At the WC level, SnGeSi2O8 (space group P2/m) (remark: doubtful: it includes the strain energy of another functional's geometry) shows an E_form of -2.0 eV per atom.
At the bond-order (force field) level, Cd2SeTe (space group P3m1) (+3% biaxial strain in the (0001) plane) (remark: without LO-TO splitting) shows a highest-frequency Γ mode without LO–TO splitting of 206 cm-1.
According to DFT-r2SCAN, fluorite-type PtGa2 (biaxial ε∥ = +0.8%, (001) plane) (remark: without LO-TO splitting) has a highest-frequency Γ mode without LO–TO splitting of 173 cm-1.
According to DFT-PBEsol, anatase TiO2 (space group I41/amd) (at 2 GPa) has a lattice parameter a of 3.768 Å, a unit-cell edge length c of 9.488 Å, a ρ_calc of 3.939 g/cm^3, a mean NN distance of 1.924 Å, a shortest Ti–X distance (X in the first shell) of 1.924 Å and a distance from Ti to its farthest first-shell neighbor of 1.978 Å. Measurements on TiO2 (anatase, I41/amd) at ambient pressure find a = 3.784, c = 9.507 Å and a density of 3.8 g/cm³ (powder, 298 K).
At the LAK level, perovskite YCrO3 (ferromagnetic order) shows a largest atomic spin magnetic moment of 2.837 μ_B. In the lab, YCrO3 (Pnma) shows an ordered moment of 2.96 μB (for Cr, 4.2 K).
According to DFT-r2SCAN, LiV2O4 (space group Fd-3m) (-0.75% biaxial strain in the (001) plane) has a ρ_calc of 4.165 g/cm^3, a mean NN distance of 1.932 Å, a shortest Li–X distance (X in the first shell) of 1.917 Å, a distance from Li to its farthest first-shell neighbor of 1.917 Å and an out-of-plane strain ε⊥ for the (001) orientation of 0.738 %.
At the DFT-PBEsol level, Hf3PtSi4 (space group Pm) shows an E_form of -0.7 eV per atom.
At the DFT-PBEsol level, YInAlN3 (space group P3m1) (biaxial ε∥ = -2%, (0001) plane) shows an atomic volume of 11 Å^3/atom.
At the DFT-PBEsol level, MgZnSc4O8 (space group F-43m) shows a calculated minimum vertical band gap of 3.537 eV.
At the rev-vdW-DF2 level, WMoP2Br2 (space group P-6m2) (under 0.5 GPa pressure) shows a ΔV/V0 of -0.770 %.
According to DFT-r2SCAN, Li2AuP (space group P63/mmc) has a mean density of states in a window of roughly ±0.2 eV centred on EF of 0.070 states/eV per atom.
At the revPBE level, Ni3Te2 (space group P21/m) (biaxial ε∥ = +0.5%, (001) plane) shows an atomic volume of 18 Å^3/atom. In the lab, unstrained Ni3Te2 (P21/m) shows a volume of 17.41 Å³/atom (diffraction).
According to DFT-PBEsol, ordered InP0.25As0.75 (space group R3m) (biaxial ε∥ = +1.5%, (0001) plane) has a lattice parameter a of 4.334 Å, a unit-cell edge length c of 41.44 Å, a ρ_calc of 5.285 g/cm^3, a mean NN distance of 2.615 Å, a shortest In–X distance (X in the first shell) of 2.555 Å and a distance from In to its farthest first-shell neighbor of 2.647 Å.
At the MACE-MPA-0 (machine-learned potential) level, Mg3ZnSe4 (space group P-6m2) shows an arithmetic mean of the Voigt and Reuss shear moduli of 18.93 GPa, a Young's modulus (Voigt–Reuss–Hill average) of 50.19 GPa, an elastic stiffness coefficient c11 of 77.29 GPa, an elastic stiffness coefficient c12 of 55.74 GPa, an elastic stiffness coefficient c13 of 27.63 GPa and an elastic stiffness coefficient c33 of 65.48 GPa.
At the MACE-MPA-0 (machine-learned potential) level, PdPt3Si4 (space group I4mm) shows a bulk elastic modulus of 183 GPa.
According to MACE-MPA-0 (machine-learned potential), RuRhCo2 (space group P2/m) has an arithmetic mean of the Voigt and Reuss shear moduli of 54.41 GPa, a Young's modulus (Voigt–Reuss–Hill average) of 150.9 GPa, a ν_VRH of 0.387, a speed of sound (longitudinal, polycrystalline) of 5.380 km s⁻¹, a vt (polycrystal) of 2.308 km s⁻¹ and a ΘD (elastic) of 329.6 K.
At the revPBE level, Ga2AlAs3 (space group Imm2) (biaxial ε∥ = -1%, (001) plane) shows an average electron effective mass of 0.07 m_0.
At the DFT-PBEsol level, ScInYGaN4 (space group P2/m) ([100] axis strained uniaxially by -1.6%) shows a distance from In to its farthest first-shell neighbor of 2.429 Å and an average strain perpendicular to the loading direction of 0.354 %.
According to DFT (LDA), RhCo (space group R-3m) (remark: not the ground state) has a mean density of states in a window of roughly ±0.2 eV centred on EF of 1.589 states/eV per atom, a Fermi-surface average of vF of 3.755 10⁵ m/s, a spin polarisation near the Fermi level of 0.72 %, a largest atomic spin magnetic moment of 1.215 μ_B and a relative energy E_rel (reference: Cmmm structure) of -211.7 meV per atom.
According to DFT-PBE, a sheet of In2TeSe (-2% biaxial strain in its plane) (remark: doubtful) has a valence band maximum below the vacuum level of 5.2 eV.
At the HSE06+D3(BJ)-ATM level, ordered AlSe0.5S0.5 (space group P-3m1) shows a calculated minimum vertical band gap of 3.122 eV.
At the PBEsol0 level, HgZnSSe (space group R3m) (under 4 GPa pressure) shows a calculated bandgap energy of 1.3 eV.
According to PBE+U, GdMn4Fe2Sn6 (space group Cmm2) has a calculated band gap on the k-point mesh, which may exceed the true gap (0 if below 0.1 eV) of 0.00 eV.
According to PET-OMat-S (machine-learned potential), Te (space group Pm-3m) has an atomic volume of 33 Å^3/atom. Measurements on Te (P3221) find a volume of 33.77 Å³/atom (diffraction).
According to MACE-MPA-0 (machine-learned potential), TiBiFe2O6 (space group R3) (remark: not the ground state) has an arithmetic mean of the Voigt and Reuss shear moduli of 32.43 GPa, a Young's modulus (Voigt–Reuss–Hill average) of 89.44 GPa, an elastic stiffness coefficient c11 of 200.2 GPa, an elastic stiffness coefficient c12 of 104.2 GPa, an elastic stiffness coefficient c13 of 87.65 GPa and an elastic stiffness coefficient c33 of 159.9 GPa.
At the DFT-PBE level, In2NAs (space group R3m) (biaxial ε∥ = -1.5%, (11-20) plane) shows an out-of-plane strain ε⊥ for the (11-20) orientation of 1.398 %.
At the SevenNet-l3i5 (machine-learned potential) level, half-Heusler MnCoTe shows a softest optical mode frequency at q = 0 (negative if unstable) of 169.4 cm-1.
At the DFT-PBEsol level, ordered Hf0.4Ti0.6N (space group C2/m) (biaxial ε∥ = -0.8%, (001) plane) shows a distance from Ti to its farthest first-shell neighbor of 2.182 Å and an out-of-plane strain ε⊥ for the (001) orientation of 0.484 %.
At the DFT (LDA) level, VSnS2Se2 (space group P3m1) shows an atomic volume of 21 Å^3/atom.
At the vdW-DF level, cubic perovskite PbSnO3 (space group Pm-3m) shows an arithmetic mean of the Voigt and Reuss shear moduli of 77.95 GPa, a Young's modulus (Voigt–Reuss–Hill average) of 194.9 GPa, an elastic stiffness coefficient c11 of 242.6 GPa, an elastic stiffness coefficient c12 of 73.74 GPa and an elastic stiffness coefficient c44 of 73.89 GPa.
According to r²SCAN+rVV10, cubic Fe3O4 has a mean density of states in a window of roughly ±0.4 eV centred on EF of 0.475 states/eV per atom, a spin polarisation near the Fermi level of -72.98 % and a largest atomic spin magnetic moment of 3.789 μ_B. As measured, Fe3O4 (Fd-3m) has an ordered moment of 3.82 μB (single crystal, for Fe, 298 K, A (tetrahedral) site, 1.2% Ti, room temperature uncertain).
At the HSEsol level, Hf3Si3N8 (space group P-6) shows a calculated minimum vertical band gap of 3.392 eV.